zinc carbodiimide (ZnCN2) (P42/mmc, #131) was studied in HSE06, where its mean atomic volume equals 13 Å³ per atom. In the lab, ZnCN2 (I-42d) shows a volume of 13.16 Å³/atom (293 K, diffraction).

the tantalum technetium carbide TaTc3C (Pm-3m, #221) was studied in r2SCAN, where its mean atomic volume equals 13 Å³ per atom.

Within r2SCAN, intermetallic HgIn (P-6m2, #187) is found to have a mean atomic volume of 26 Å³ per atom. As measured, HgIn (R-3m) has a volume of 24.34 Å³/atom (diffraction).

Within HSE06, TaBiSrBaO6 (R3, #146) is found to have a mean atomic volume of 15 Å³ per atom.